Computed values

| Crystal | Symmetry | Method | Bulk modulus [GPa] | experiment |
|---|---|---|---|---|
| Bi2MnTe4 | R-3m | r2SCAN+rVV10 | 32 | - |
| apatite Ca5(PO4)3F | - | BLYP, Reuss's bound, as under hydrostatic pressure | 72 | bulk modulus = 98 GPa (fluorapatite) |
| zircon ErVO4 | - | MS2 | 147 | bulk modulus = 134 GPa (single crystal, single-crystal XRD in helium) |
| ZnSO4·7H2O | P212121 | rVV10 | 30 | - |